Calculated properties

spinel GeFe2O4 by DFT-PBEsol -> a 8.342 Å, mass density 5.682 g/cc, mean NN distance 1.875 Å, average distance from Ge to its 4 nearest neighbors 1.786 Å [experiment: a = 8.411 Å (spinel), density 5.55 g/cm³ (spinel)]
In2PSb in R3m by PW91 (remark: doubtful) -> D(E) averaged from about 0.4 eV below to about 0.4 eV above EF 0.060 states/eV per atom
Ge3Si3N8 in P-6, neutral Si_N defect (next to 2 Ge and 1 Si), 28-atom cell, from the pure elements by revTPSS (remark: doubtful: it includes the strain energy of another functional's geometry) -> energy of formation 5.3 eV
Mg4Se3S in Pm-3m, Cl_S defect, 1 in 4 by DFT-PBE -> a 5.471 Å, mean dopant-site bond length (CN = 6) 2.907 Å, ΔV/V (per-atom volumes) 1.808 %
Hf4PtCd in C2/m, (100) face, 11.3 Å film by DFT (LDA) -> work function φ 4.3 eV
alpha-quartz silica, Ge_Si defect, 1 in 9 by DFT-PBEsol -> ΔE_sub 3.7 eV
defect chalcopyrite zinc aluminum selenide, neutral Vac_Al defect (site 1 of 2), 35-atom cell, from the pure elements by DFT-PBE -> energy of formation 3.8 eV
Zr4CN3 in P4/mmm, neutral Zr vacancy (site 3 of 3), under +2.4% of biaxial strain in the (001) plane, 32-atom cell by DFT-PBEsol -> average outward movement of the atoms coordinating the defect site 0.093 Å, largest atomic shift in the host crystal 0.113 Å
B11 TiCu, (001) face, 5.9 Å film by DFT-PBEsol -> D(E) averaged from about 0.2 eV below to about 0.2 eV above EF 2.405 states/eV per atom
Sn2SbBr in P-6m2, (11-20) face, 8.5 Å film by DFT-PBEsol -> mean NN distance 2.952 Å, slab thickness d between the centres of the outermost atoms 6.616 Å, separation of the closest pair of atoms 2.900 Å
B2CS in R3m by DFT-PBEsol -> a 2.891 Å, lattice constant c 14.81 Å, mass density 3.053 g/cc, mean NN distance 1.685 Å, separation of the closest pair of atoms 1.575 Å
TiTaAlC in P63mc, neutral Ta_Ti defect, 32-atom cell, from the pure elements by rev-vdW-DF2 (remark: doubtful: it includes the strain energy of another functional's geometry) -> energy of formation 0.4 eV
θ-TaN in P-6m2, C substituting for N, 1 in 18 by DFT-PBEsol (remark: doubtful) -> D(E) averaged from about 0.4 eV below to about 0.4 eV above EF 0.144 states/eV per atom
AlB2P3 in Cmc21, Ge substituting for Al, 1 in 12 by DFT-PBE -> a 10.35 Å, lattice constant b 5.954 Å, lattice constant c 5.599 Å, mean dopant-site bond length (CN = 4) 2.385 Å, ΔV/V (per-atom volumes) -0.072 %
In3Ga3AlBN8 in Cm by r2SCAN+rVV10 -> electron band mass 0.14 mₑ
1T-platinum diselenide in P-3m1, neutral Li_i defect, under +2.4% of biaxial strain in the (0001) plane, 27-atom cell, Se-rich by optB88-vdW (remark: doubtful: it includes the strain energy of another functional's geometry) -> energy of formation -0.9 eV
LiSbO3 in R-3, (11-20) surface, 5.2 Å film by DFT-PBEsol -> E_vac − E_VBM 7.0 eV
IrPt2Cu3 in P3m1, Ga substituting for Pt (next to 6 Cu and 6 Pt), 12.5% Ga by DFT-r2SCAN (remark: doubtful) -> M_tot per cell 3.114 Bohr magnetons
Au4Pb2As2PSb in Cm by RPBE -> D(E) averaged from about 0.4 eV below to about 0.4 eV above EF 0.371 states/eV per atom
CoCuAl2, (110) film, about 10 Å thick by DFT-PBE -> work function φ 4.7 eV
Ta2NbGe4Si2 in C222, (001) face, 13.4 Å film by DFT-r2SCAN -> work function φ 4.4 eV
skippenite (Bi2Se2Te) in R-3m, sheet, 3 layers by LDA (VWN) -> calculated minimum vertical band gap 0.547 eV [experiment: bulk Bi2Se2Te (alloy, R-3m): band gap 0.25 eV (ARPES at 10-80 K)]
TaNbC in P3m1, (11-20) face, 6.2 Å film by DFT-PBEsol -> mean NN distance 2.103 Å, slab thickness d between the centres of the outermost atoms 4.539 Å, separation of the closest pair of atoms 2.071 Å
Ni2Al5 in C2/m, neutral Al_Ni defect, 28-atom cell, Ni-rich by PET-OMat-S (machine-learned potential) -> energy of formation 2.2 eV
Ga3AlN4 in Pmc21, Mg substituting for Al, 1 in 4 by r2SCANh -> calculated maximum bandgap in the neighbourhood of the Fermi energy 2.969 eV, calculated energy gap between occupied and unoccupied states 0.000 eV [experiment: Al0.25Ga0.75N (alloy, amorphous): optical gap 4.1 eV (film, from transmission cutoff near 300 nm, UV-visible transmission)]
A15 trichromium silicide, Ga_Si defect, 1 in 8 by LAK (remark: doubtful: it includes the strain energy of another functional's geometry) -> ΔE_sub 1.2 eV
Sn2SSe in P21/m, sheet, 1 layer by LAK (remark: doubtful: it includes the strain energy of another functional's geometry) -> formation energy -0.4 eV/atom
hexagonal zinc sulfide, (11-20) face, 3.8 Å film by WC (remark: doubtful: it includes the strain energy of another functional's geometry) -> surface energy 0.5 J m-2
CuTlSe2 in I-42d, (110) surface, 4.1 Å film by DFT-r2SCAN -> EA 4.6 eV
HfTiN2 in P4/mmm by AM05 -> D(E) averaged from about 0.4 eV below to about 0.4 eV above EF 0.399 states/eV per atom
BaZrO3 in P4/mmm, under +1.5% of biaxial strain in the (001) plane by DFT-HSE06 -> calculated maximum bandgap in the neighbourhood of the Fermi energy 4.485 eV, calculated energy gap between occupied and unoccupied states 4.485 eV [experiment: unstrained BaZrO3 (Pm-3m): band gap 4.93 eV (powder, diffuse reflectance)]
rock-salt KCl in Fm-3m, (001) surface, 9.4 Å film by DFT-PBE (remark: doubtful: it includes the strain energy of another functional's geometry) -> surface energy 0.1 J m-2 [experiment: surface energy 0.11 J/m² ((001) face, extrapolated to 0 K, cleavage or contact angle)]